First-principles data

The P_S defect (next to 1 Nb and 2 Zr) in HfZrNbS6 (space group Cm, no. 8) (8.33% P-doped) was studied in PBE+D3(BJ) (remark: doubtful), where its electronic density of states near the Fermi level (within about 0.4 eV) equals 0.233 states/eV per atom.

A sheet of WMo2S6 (space group Cm) (2 layers) was studied in MACE-MPA-0+D3(BJ) (machine-learned potential), where its cleavage energy equals 0.5 J m⁻².

Measurements on BiCl3 (Pna21) find a volume of 27.58 Å³/atom (diffraction). Within LDA, BiCl3 (space group Pm-3m) is found to have a V/N of 39 Å^3/atom.

Within PBEsol, the In2BSb3 (100) surface (space group Imm2, no. 44) (6.3 Å thick film) is found to have a surface formation energy of 0.5 J m⁻².

the Ga5P2As3 (100) surface (space group Imm2, no. 44) (5.9 Å thick film) was studied in MACE-MPA-0 (machine-learned potential), where its surface formation energy equals 0.6 J m⁻².

The (10-10) surface of WN (space group P63mc) (5.0 Å film) was studied in PBE (remark: doubtful: it includes the strain energy of another functional's geometry), where its surface formation energy equals 1.1 J m⁻².

A (001)-oriented film of Ag (approximately 10 Å thick, with In on the outermost Ag sites) was studied in r2SCAN, where its electronic density of states near the Fermi level (within about 0.2 eV) equals 0.399 states/eV per atom.

The (001) surface of rock-salt GaN (space group Fm-3m) (8.4 Å film) was studied in SevenNet-0 (machine-learned potential), where its surface formation energy equals 0.5 J m⁻².

As measured, the (110) surface of GaSb (F-43m) has an ionisation energy of 4.91 eV ((110) face). Within PBE+D3(BJ), the zinc-blende GaSb (110) surface (space group F-43m, no. 216) (11.0 Å thick film) is found to have a VBM depth below vacuum of 4.5 eV.

the Nb2AsP (100) surface (space group Imm2, no. 44) (8.4 Å thick film) was studied in PW91, where its electronic density of states near the Fermi level (within about 0.2 eV) equals 0.697 states/eV per atom.

Within PET-MAD-S 1.6 (machine-learned potential), the Cu_Li defect in β-LiAl (1/16 substitution) is found to have an energy of substitution of 0.7 eV.

Within PET-MAD-S 1.6 (machine-learned potential), Ga6AsP4N (space group P1, no. 1) is found to have a compression modulus of 87 GPa.

The neutral S_W defect in a sheet of WS2 (periodic cell with 36 atoms) was studied in GFN1-xTB (tight binding), where its calculated maximum gap around the Fermi energy equals 0.689 eV and its calculated energy separation between the highest filled and lowest empty states equals 0.599 eV.

Sn4Ge4SSe5Te2 (space group Pm, no. 6) was studied in optB88-vdW, where its formation energy equals -0.3 eV/atom.

The neutral H_i defect in rock-salt TiN (in the nitrogen-rich limit, using a cell of 32 atoms) was studied in r2SCAN (remark: doubtful: it includes the strain energy of another functional's geometry), where its formation energy E_f equals 2.5 eV.

W3MoB8 (space group P3m1, no. 156) was studied in PBE, where its electronic density of states near the Fermi level (within about 0.4 eV) equals 0.289 states/eV per atom.